TiCrC2 [R-3m, #166], (11-20) face, 7.3 Å film by PBE (remark: doubtful: it includes the strain energy of another functional's geometry) => surface energy 2.8 J/m2
In5AlN6 [P3m1], S substituting for N (site 6 of 6), 1 in 18 by PBEsol => lattice constant a 3.495 Å, lattice constant c 17.16 Å, mean distance from the doped site to its 4 nearest neighbours 2.498 Å, change in volume per atom 3.260 %
β-Si3N4 [P63/m], (0001) surface, 7.3 Å film by PBE => ionization energy 5.8 eV
ZrSnS4 [P2/m, #10], two-dimensional structure, 1 layer by PBE => electron affinity 6.3 eV
Al2InGa3Sb6 [Cm, #8], (010) face, 19.7 Å film by LAK (remark: doubtful: it includes the strain energy of another functional's geometry) => surface energy 0.6 J/m2
hafnium nitride (HfN) [P6_3/mmc, #194], (10-10) face, 8.2 Å film by PBE => work function 3.8 eV; vs measured: HfN (Fm-3m): work function 3.7 eV
NaYbS2 [R-3m] by PET-OMat-S (machine-learned potential) => volume 22 Å³/atom; vs measured: volume 22.07 Å³/atom (diffraction)
ordered K0.5Na1.5Ga3 [I4mm, #107] by r2SCAN => highest zone-centre vibration of the computed cell 311.0 cm⁻¹
cuprostibite (dicopper antimonide), neutral Cu-on-Sb antisite defect (CuSb), 24-atom cell, Sb-rich by r2SCAN (remark: doubtful: it includes the strain energy of another functional's geometry) => defect formation energy 1.1 eV
Al3N2P [P3m1, #156] by AM05 => elastic constant C33 305.5 GPa, elastic constant C44 47.18 GPa, Poisson's ratio (Hill average) 0.296, Vickers hardness (empirical estimate) 8.807 GPa
tantalum pentoxide (Ta2O5) [Cmmm, #65], (010) face, 13.1 Å film by LAK (remark: doubtful: it includes the strain energy of another functional's geometry) => surface energy 0.8 J/m2
La2Ni2Ga3Al [Cmmm, #65] by PW91 => density of states within about 0.2 eV of the Fermi level 0.748 states/eV per atom
TiCoSi [P-62m], (10-10) surface, 15.5 Å film by PBEsol => work function 4.0 eV
LiNbO3-type magnesium metasilicate, (11-20) face, 9.8 Å film by PBEsol (remark: doubtful: it includes the strain energy of another functional's geometry) => surface energy 1.4 J/m2
SrTiO3 [R3m] by PBEsol => volume 12 Å³/atom; vs measured: SrTiO3 (Pm-3m): volume 11.85 Å³/atom (diffraction)
RhNiAs [P4/nmm, #129], (100) face, 8.9 Å film by PBEsol => calculated band gap 0.0 eV
La5Sn3I [P63/mcm] by PBEsol => density of states within about 0.4 eV of the Fermi level 0.867 states/eV per atom
ordered In0.5Ga0.5P [R-3m, #166], (11-20) face, 3.7 Å film by r2SCAN => surface energy 0.4 J/m2
wolframite-type indium vanadate, (010) face, 11.5 Å film by PBE => mean distance to the nearest neighbour 1.821 Å, distance between the film's outermost nuclei 10.15 Å, shortest distance between two atoms 1.714 Å
NbW3S2Se6 [P3m1, #156] by r2SCAN+D3(BJ) => lattice constant a 3.304 Å, lattice constant c 25.62 Å
CoCdAs [P4/nmm, #129], (100) face, 8.0 Å film by PBEsol => density of states within about 0.2 eV of the Fermi level 0.593 states/eV per atom, largest spin moment on one atom 0.001 μB
ordered Sn0.05Ge0.05Si0.9 [Cm, #8] by r2SCAN => mean distance from Ge to its 4 nearest neighbours 2.382 Å, mean distance from Sn to its 4 nearest neighbours 2.514 Å
gallium telluride (GaTe) [R3m, #160], two-dimensional structure, 3 layers by rev-vdW-DF2 (remark: doubtful) => ionization energy 5.0 eV; vs measured: GaTe (C2/m): ionisation energy 4.95 eV
vacancy-ordered double perovskite cesium hafnium chloride, neutral Hf monovacancy (VHf), 36-atom cell by PBEsol (remark: doubtful) => largest spin moment on one atom 0.394 μB
Ta2BP, film with its surfaces parallel to the (11-20) planes, about 8 Å thick (on the ordered crystal's own axes), with Ga for the outermost B by revPBE => density of states within about 0.2 eV of the Fermi level 0.629 states/eV per atom
Tl3AsSe3 [R3m] by r2SCAN (remark: doubtful) => mean electronic relative permittivity 9.584, long-wavelength refractive index (mean over directions) 3.096; vs measured: refractive index 3.15 (single crystal, at 3390 nm, light polarised perpendicular to [100])
Mg4AlSb [R-3m, #166] by SCAN (remark: doubtful) => density of states within about 0.4 eV of the Fermi level 0.182 states/eV per atom
MgZn2Se3 [P3m1, #156] by PBEsol => calculated smallest direct gap 1.450 eV
HfZrCSi [Pmc2_1, #26] by PBE (remark: doubtful: it includes the strain energy of another functional's geometry) => energy of mixing from Zr2CSi and Hf2CSi in the Pmc21 structure -10.94 meV/atom
magnesium oxide (MgO), film with its surfaces parallel to the (10-10) planes, about 12 Å thick, with Zn for the outermost Mg by HSE06+D4 => electron affinity 2.8 eV
diamond-cubic germanium, (001) face, 5.8 Å film, hydrogen-capped by PBE => calculated band gap 1.7 eV
CdMgTe2 [P3m1], Cl substituting for Te (next to 1 Cd and 3 Mg), 1 in 18 by PBE+D4 => calculated widest gap near the Fermi level 1.006 eV, calculated gap between filled and empty levels 0.000 eV